- Cu₂CdSiS₂Te₂ in #5, ε_[001] = +1%, uniaxial: r²SCAN volume 23.3 Å³/atom
- SrCuPb in #109: PET-MAD-S 1.6 (machine-learned potential) volume 27.9 Å³/atom
- PdCoO₂ delafossite, (10-10) in-plane biaxial strain of -1.6%: PET-OMat-S (machine-learned potential) volume 10.3 Å³/atom
- Nb₂Co in #140, (110) in-plane biaxial strain of -1.5%: HSE06 volume 15.0 Å³/atom
- BeZnCd₂SeTe₃ in #38: HSE06 volume 28.6 Å³/atom
- HfFeCoGa in F-43m: mBEEF volume 13.0 Å³/atom
- PbCdSn₂Te₂Se₂ in #47: LDA volume 27.5 Å³/atom
- BeZn₂S₂Te in #44: PBEsol volume 20.1 Å³/atom
- Zn3InAlS6 in R3m: PET-OMat-S+D3(BJ) (machine-learned potential) volume 20.2 Å³/atom
- D022 VNi₃: WC volume 10.7 Å³/atom; vs observed: volume = 11.14 Å³/atom (diffraction)
- Ta₈Hg in #139: PBEsol volume 17.9 Å³/atom
- Pt₂Sn in #139: r²SCAN volume 19.3 Å³/atom
- bct Si in #139, pressure: 4 GPa: Tersoff (force field) volume 20.4 Å³/atom; vs observed: Si (Fd-3m) at ambient pressure: volume = 20.02 Å³/atom (diffraction)
- Ba2PdLi in R3m: PBEsol volume 35.9 Å³/atom
- MnPt₇ in #225: PBEsol (remark: not the ground state) volume 14.9 Å³/atom
- VW₃ in #71: r²SCAN volume 15.2 Å³/atom
- CaCd5P4 in P-3m1: PBEsol volume 21.3 Å³/atom
- Cd3ZnSeTe3 in R3m, -2.25% biaxial strain in the (10-10) plane: r2SCAN+D3(BJ)-ATM volume 30.7 Å³/atom
- Pt2AgSn in Fm-3m: PBEsol volume 16.6 Å³/atom
- CdAl₄O₇ in #15: LDA volume 11.9 Å³/atom
- Li₄SnSiS₆ in #8: SevenNet-0+D3(BJ) (machine-learned potential) volume 20.1 Å³/atom
- LaScO₃ in #194: r2SCAN+D3(BJ) volume 15.0 Å³/atom; vs observed: LaScO3 (Pnma): volume = 13.31 Å³/atom (diffraction)
- Ba₃Sc₂ZrS₅O₄ in #1: MACE-MPA-0 (machine-learned potential) volume 21.0 Å³/atom
- Mo₃Ir in #223: PET-OMat-S (machine-learned potential) volume 15.5 Å³/atom